formula, symmetry, case, theory, remark, result, measured
Cd3Mg3S4Te2, P3m1, -, PET-OMat-S (machine-learned potential), -, volume 28.0 Å³/atom, -
1T-NbTe2, -, -, vdW-DF2, without LO-TO splitting, highest zone-center phonon 223 cm-1, "NbTe2 (monoclinic distorted 1T, C2/m): highest zone-centre phonon = 254.1 cm⁻¹ (Raman spectroscopy)"
Cr2Mn3Al, P4/mmm, P = 5 GPa, r²SCAN, without LO-TO splitting, highest zone-center phonon 405 cm-1, -
Cu2CdSiS4, Pmn21, uniaxial strain ∥ [010]: -1.5%, r²SCAN, -, lattice constant a 7.661 Å; lattice constant b 6.343 Å; lattice constant c 6.255 Å; density 4.325 g/cm³; mean distance to the nearest neighbour 2.227 Å; shortest distance from Cu to its first shell of neighbours 2.288 Å, "Cu2CdSiS4 (Pmn21): a = 7.6, b = 6.48, c = 6.25 Å (diffraction, on the paper's own axes); unstrained Cu2CdSiS4 (orthorhombic, Pmn21): density = 4.27 g/cm³ (X-ray density)"
InSbSe4, C2/m, -, PBEsol, -, bulk modulus 44 GPa, -
SrMgZn2Ge2, P-3m1, -2.4% biaxial (0001) strain at constant perpendicular cell length, r²SCAN, -, lowest optical phonon at the zone centre (negative if imaginary) 56.26 cm⁻¹, -
WNb, P42/mmc, on the lattice of WMo, PBEsol, -, density of states within about 0.2 eV of the Fermi level 0.903 states/eV per atom, -
CdHg2ZnTe4, P-4m2, -, GAM, -, formation energy -0.19 eV/atom, -
RuNi, P3m1, -, r²SCAN, -, resistivity at 300 K 21.3 μΩ cm, -
AgZnSbO4, I-4, -, HISS, -, volume 16.9 Å³/atom, -
KTlCu2Br4, I222, -, MACE-MPA-0 (machine-learned potential), -, highest zone-centre vibration of the computed cell 298.5 cm⁻¹, -
Hf3Ti3Fe4Ni2, I4/mmm, -, PBEsol, -, longitudinal speed of sound in a polycrystal 5.053 km/s; transverse speed of sound in a polycrystal 2.338 km/s; elastic Debye temperature 326.1 K, -
ZnSc2GeN4, Pm, -, PBEsol, -, volume 12.8 Å³/atom, -
In2GaSbAs2, I-4m2, -, PBEsol, -, formation energy -0.14 eV/atom, -
GaGeO3, P-31m, -, PBEsol, -, bulk modulus 129 GPa, -
Mn, R-3m, +1% biaxial strain in the (0001) plane, PBEsol, -, volume 10.5 Å³/atom, unstrained Mn (I-43m): volume = 12.20 Å³/atom (diffraction)
CuSiSO2, Pmc21, P = 4 GPa, HSE06+D3(BJ), doubtful: it relaxed to a cell whose proportions differ from the given one's by over 8%, calculated band gap 0.70 eV, -
Hg2AsI2, P-1, on the lattice of Hg2SbI2, r2SCAN+D3(BJ), -, lowest optical phonon at the zone centre (negative if imaginary) 23.49 cm⁻¹, -
RuSi2, Fm-3m, -, AM05, -, formation energy -0.32 eV/atom, RuSi2 (phase not stated): formation enthalpy = -16 kcal/mol (298 K)
MgMo2S4, Fd-3m, -, r²SCAN, -, density of states within about 0.4 eV of the Fermi level 0.842 states/eV per atom, -
SnGeO2, P4mm, -, r2SCAN+rVV10, without LO-TO splitting, highest zone-center phonon 500 cm-1, -
C40 VSi2, -, -, r2SCAN-L, -, calculated band gap 0.00 eV, "band gap = 0 eV (a metal, no gap)"
Nb3MoRu2, Cmmm, +1.5% biaxial (001) strain at constant perpendicular cell length, PET-MAD-S 1.6 (machine-learned potential), -, "energy relative to the unstrained cell 10.15 meV/atom; mean in-plane stress, positive in tension 6.599 GPa", -
InGaSSe2, Cc, -, PBEsol, -, lowest optical phonon at the zone centre (negative if imaginary) 46.62 cm⁻¹, -